DFT results

| crystal | space group | case | functional | remark | result | experiment |
|---|---|---|---|---|---|---|
| Ba2NiF6 | P-3m1, #164 | - | PET-OMat-S (machine-learned potential) | - | incompressibility 70 GPa | - |
| AuAg2GeSe4 | I-4 | neutral Ag-on-Ge antisite, 32-atom cell | GGA-PBEsol | doubtful: the average over energy may be far from the value at the Fermi level itself, and can even change the other way | DOS within ~0.4 eV of E_F 0.523 states/eV per atom | - |
| Sc3CoCu2 | Cmmm, #65 | neutral Sc vacancy (8-fold site), 24-atom supercell | r²SCAN | - | mean radial displacement of the defect's first coordination shell (positive outward) 0.441 Å; displacement d_max of the most displaced host atom 0.535 Å | - |
| Ag4Cu4PO5 | C2, #5 | closely spaced dopants | SevenNet-l3i5 (machine-learned potential) | - | pairwise interaction energy ΔE_int (positive = repulsive) -1.591 eV | - |
| NaAlF4 | Cmcm | (110) surface, 10.6 Å film | vdW-DF-cx | doubtful: it includes the strain energy of another functional's geometry | surface formation energy 0.80 J m-2 | - |
| ZrTi3Mn2 | P4/mmm | - | r²SCAN | - | DOS within ~0.4 eV of E_F 1.052 states/eV per atom | - |
| Sc9NbGe6 | P1, #1 | middle impurity pair | GGA-PBEsol | - | pairwise interaction energy ΔE_int (positive = repulsive) 0.035 eV | - |
| BaSbAs2 | C2/m, #12 | Pb replacing Sb, sublattice concentration 1/8 | GGA-PBEsol | - | DOS within ~0.4 eV of E_F 0.176 states/eV per atom | - |
| MgZrSb | P4/nmm, #129 | (001)-oriented surface, 14.7 Å thick film | HSE12+SOC | - | DOS within ~0.2 eV of E_F 0.240 states/eV per atom | - |
| ZrTiAg | - | (100) film, about 9 Å thick, with Li for the outermost Ag | GGA-PBEsol | - | ⟨d_NN⟩ 2.820 Å; vertical distance between the top and bottom atoms 8.849 Å; d_NN between a substituted site and the rest of the film 3.092 Å | - |
| Sc2IrCo3 | R-3m, #166 | neutral Sc vacancy, 24-atom supercell | optB88-vdW | - | DOS within ~0.4 eV of E_F 1.187 states/eV per atom; DOS spin polarization near E_F -28.53 %; net magnetic moment of the simulation cell (spin only) 6.889 Bohr magnetons; maximum site-projected spin moment 0.678 Bohr magnetons | - |
| Ti2VMoC4 | R3m | Nb substituting for Ti (site 1 of 2), 1 in 8 | r²SCAN | - | a-axis lattice constant 3.038 Å; unit-cell edge length c 29.85 Å; mean dopant–neighbour distance over the 6 closest atoms 2.186 Å; change in average atomic volume 0.899 % | - |
| Ti4PtZn | P4/mmm, #123 | (101)-oriented surface, 8.9 Å thick film | r²SCAN | - | DOS within ~0.2 eV of E_F 0.935 states/eV per atom | - |
| MgFePd6 | P4/mmm, #123 | - | HSE | - | DOS within ~0.4 eV of E_F 0.512 states/eV per atom; DOS spin polarization near E_F -43.38 %; maximum site-projected spin moment 3.811 Bohr magnetons | - |
| Bi2GeO5 | Cmc21, #36 | - | GGA-PBEsol | - | cell volume per atom 14.4 Å3/atom | volume 14.46 Å³/atom (diffraction) |
| Ca3Au4Ge2 | C2/m, #12 | neutral Ge vacancy, 36-atom supercell | GGA-PBEsol | - | DOS within ~0.4 eV of E_F 0.442 states/eV per atom | - |
| V2MnCo9 | P4/mmm | Fe substituting for Co (site 1 of 4), 11.1% Fe | DFT-LDA | doubtful: the run may have ended in a false, metastable or unconverged electronic or spin state | net magnetic moment of the simulation cell (spin only) 0.003 Bohr magnetons; maximum site-projected spin moment 0.004 Bohr magnetons | - |
| CrPS4 | C2/m | - | SCAN+rVV10 | - | cell volume per atom 20.3 Å3/atom | CrPS4 (C2): volume 20.16 Å³/atom (diffraction) |
| Sc6BiSe3 | P21/m, #11 | (100)-oriented surface, 10.0 Å thick film | HSE | - | electron work function 3.01 eV | - |
| LaCuAlSi2 | I-4m2, #119 | neutral La on the Al site, 25-atom supercell | HSE | - | DOS within ~0.4 eV of E_F 0.307 states/eV per atom | - |
| HfPtSi | Pnma, #62 | Zr replacing Hf, sublattice concentration 1/8 | HSE | - | substitution energy E_sub -0.26 eV | - |
| Sc2InN3 | Pmmn, #59 | - | GGA-PBEsol | - | cell volume per atom 11.6 Å3/atom | - |
| V2CrMn | Fm-3m, #225 | (110)-oriented surface, 4.0 Å thick film | HISS | - | calculated bandgap energy 0.00 eV | - |
| Al2TeSe4 | I4/m, #87 | Cl replacing Se, sublattice concentration 1/16 | PBEsol+SOC | - | net magnetic moment of the simulation cell (spin only) 0.937 Bohr magnetons; maximum site-projected spin moment 0.315 Bohr magnetons; maximum absolute m_orb over all atomic sites 0.033 Bohr magnetons | - |